First-principles data

Ir2PtRh (No. 119) by r2SCAN => phonon-limited basal-plane resistivity at room temperature 7.269 μΩ cm, 300 K lattice-scattering resistivity along c 12.17 μΩ cm, electron-phonon coupling strength λ 0.399, electronic MFP λ_e (T = 300 K) 6.727 nm
delafossite CoO2Pd (No. 166) by r2SCAN => phonon-limited basal-plane resistivity at room temperature 3.220 μΩ cm, 300 K lattice-scattering resistivity along c 954.8 μΩ cm, electron-phonon coupling strength λ 0.060, electronic MFP λ_e (T = 300 K) 49.46 nm; vs lab value: resistivity 2 μΩ cm (delafossite, in the basal plane, 298 K), resistivity 1070 μΩ cm (single crystal, along c, 300 K)
GaNZr2 (No. 160) by r2SCAN => phonon-limited basal-plane resistivity at room temperature 27.84 μΩ cm, 300 K lattice-scattering resistivity along c 57.30 μΩ cm, electron-phonon coupling strength λ 0.474, electronic MFP λ_e (T = 300 K) 5.587 nm
RhWZr2 (No. 123) by r2SCAN => phonon-limited basal-plane resistivity at room temperature 18.66 μΩ cm, 300 K lattice-scattering resistivity along c 24.07 μΩ cm, electron-phonon coupling strength λ 0.405, electronic MFP λ_e (T = 300 K) 7.586 nm